Computed values

## MgZnSe2 [P63mc]
HSE06@PBE results
computed smallest direct gap: 2.491 eV

## cesium monoxide(11-20) [R-3m], 4.3 Å film
HSE06@PBE results
computed smallest direct gap: 1.955 eV
experiment: bulk Cs2O (R-3m): smallest direct gap 2.2 eV (powder, 4.2 K, optical absorption)